Task: estimate the HSE result for cubic TlAlO2 (Fd-3m).
Answer: average volume per atom 16.1 Å3/atom
In experiments on TlAlO2 (R-3m), the volume is 14.90 Å³/atom (diffraction).